Computed values

At the HSE06 level, BaMn₂PAs in #107 (remark: doubtful: it relaxed to a cell whose proportions differ from the given one's by over 8%) shows a volume of 24.2 Å3/atom.
According to GAM, Ba₂SrMg₂Bi₄ in #12 (remark: doubtful: it relaxed to a cell whose proportions differ from the given one's by over 8%) has a volume of 37.0 Å3/atom.
At the PBEsol level, PtCu2 in Fm-3m shows a volume of 15.5 Å3/atom.
According to MACE-MPA-0 (machine-learned potential), TmBi₂O₄Br in #123 has a volume of 17.5 Å3/atom. When it is measured, the volume is 16.95 Å³/atom (diffraction).
At the WC level, PdAuSn₄ in #123 shows a volume of 23.6 Å3/atom.
At the HSE06 level, Cr₂GaC (chromium gallium carbide) in #160 shows a volume of 10.7 Å3/atom.
At the HSE06 level, Ag₂ZrSeTe₂ in #36 shows a volume of 26.5 Å3/atom.
At the PET-OMAD-S (machine-learned potential) level, CdZn₃SeTe₃ in #38 (+1% biaxial strain parallel to (010)) shows a volume of 28.3 Å3/atom.
At the PBEsol level, RbKAuSb in #40 shows a volume of 34.7 Å3/atom.
At the PBEsol level, Cu₃AgBr₄ in #215 shows a volume of 23.4 Å3/atom.
At the HSE06 level, CuInW₂O₈ in #15 shows a volume of 11.8 Å3/atom. In the lab, it shows a volume of 11.68 Å³/atom (diffraction).
At the r2SCAN level, Li₂ZnSnS₂Se₂ in #5 shows a volume of 22.7 Å3/atom.